rev-vdW-DF2 predicts that InBNP in No. 187 has a mean density of states in a window of roughly ±0.2 eV centred on E_F of 0.864 states/eV per atom.
PBE gives sodium yttrium oxide (NaYO₂) in No. 166 an E_f of -2.8 eV atom⁻¹.
r²SCAN predicts that ZrNbO₄ in No. 115 (ε_biax = +1.5% in the (001) plane, all other strains zero) has a mean nearest-neighbour (NN) spacing of 2.067 angstrom, a min. Zr–1NN distance of 2.082 angstrom and a longest Zr bond length in the first coordination shell of 2.082 angstrom.
PBE0 gives rock-salt calcium selenide in No. 225 a computed energy gap of 3.7 eV. Experimentally, it has a band gap of 3.85 eV (NaCl structure, 2 K, indirect, X-Gamma).
r2SCAN+rVV10 predicts that WC-type niobium mononitride has a V/N of 11 Å³/atom. Experimentally, it has a volume of 10.44 Å³/atom (diffraction).
PBE0 gives Tl₂In₂IClBr₂ in No. 99 a computed energy gap of 2.8 eV.
PBE0@PBE gives InAlP₂ in No. 156 a computed energy gap of 2.8 eV. Experimentally, Al0.5In0.5P (alloy, F-43m) has a smallest direct gap of 2.69 eV (film, 5 K).
PBE gives orthorhombic tridymite (silicon dioxide) in No. 20 (-2.4% strain applied along the [100] axis) an ε_s of 4. As measured, unstrained SiO2 (amorphous, vitreous silica) has a static permittivity of 4.
PBE+D3(BJ) predicts that SrO in P4/nmm has a computed direct gap E_g,dir of 3.264 eV. As measured, SrO (NaCl structure, Fm-3m) has a smallest direct gap of 5.79 eV (2 K, at X).
PBE gives Mn₆IrCoN₂ in No. 225 (remark: doubtful) a largest local spin magnetic moment μ_spin of 2.009 μB.
PBE predicts that monoclinic tungstic oxide in No. 14 (-0.8% strain applied along the [001] axis) (remark: doubtful: the cells may differ in a second way, such as a distortion that only some of them made, so their differences needn't come from the stated change) has an a of 7.714 angstrom, a length of lattice vector b of 7.593 angstrom, a density ρ of 6.735 g/cm³, a mean nearest-neighbour (NN) spacing of 1.811 angstrom, a min. O–1NN distance of 1.792 angstrom and a longest O bond length in the first coordination shell of 1.996 angstrom. When WO3 (monoclinic, P21/c) is measured, a = 7.297, b = 7.528, c = 7.68 Å (powder, P21/n setting, XRD Rietveld refinement, on the paper's own axes). When unstrained WO3 (P21/c) is measured, the density is 7.13 g/cm³.
r2SCAN+D4 gives silicon carbide (SiC) in No. 51 a V/N of 11 Å³/atom. As measured, SiC (R3m) has a volume of 10.33 Å³/atom (diffraction).
SevenNet-l3i5 (machine-learned potential) predicts that ZnReS4 in P2/m (at 9 GPa) (remark: doubtful: it relaxed to a cell whose proportions differ from the given one's by over 8%) has a V/N of 16 Å³/atom.
PBEsol predicts that MoGeSi in No. 107 has a mean density of states in a window of roughly ±0.2 eV centred on E_F of 0.126 states/eV per atom, an arithmetic mean of the Voigt and Reuss shear moduli of 167.6 GPa, an E_VRH of 392.3 GPa, an elastic modulus C11 of 378.8 GPa, an elastic modulus C12 of 112.1 GPa and an elastic modulus C13 of 92.71 GPa.
LDA gives half-Heusler TaFeSb in No. 216 an E_f of -0.3 eV atom⁻¹.
PBEsol predicts that CdFeO₂ in No. 47 has a magnetic moment of 0.0 μB/atom.